compound  space group  functional  remark  formation energy [eV per atom]  lab value
TiSb2  I4/mcm  DFT-PBE  doubtful: it includes the strain energy of another functional's geometry  -0.33  -
TaNi2  I4/mmm  DFT-PBEsol  -  -0.35  -
Mg2Ge  I4/mcm  DFT-PBEsol  -  -0.12  Mg2Ge (cubic, Fm-3m): formation enthalpy = -115.2 kJ/mol, or -0.398 eV/atom (298 K)
TiNbSi  P3m1  DFT-r2SCAN  -  -0.10  -
MoTaCN  P3m1  DFT-PBEsol  -  -0.60  -
A15 Ta3Si  Pm-3n  DFT-PBE  -  -0.26  Ta3Si (P42/n): formation enthalpy = -154 kJ/mol, or -0.399 eV/atom (298 K)
Nb2W2C3  I4/mmm  SevenNet-0 (machine-learned potential)  -  -0.28  -
Ge3Si  P-4m2  SevenNet-l3i5 (machine-learned potential)  -  0.00  -
BP  Fm-3m  PBE+D3  -  0.58  BP (F-43m): formation enthalpy = -115 kJ/mol (give or take 0.024, from β-rhombohedral boron and white phosphorus, at 298 K, by fluorine combustion calorimetry)
Zn2SSe  P3m1  DFT-PBEsol  -  -0.72  -
TiTaAl2  P4/mmm  DFT-r2SCAN  -  -0.37  -
BaSi  Cmcm  DFT-PBE  -  -0.45  formation enthalpy = -100.2 kJ/mol (powder, Knudsen effusion vapour pressures)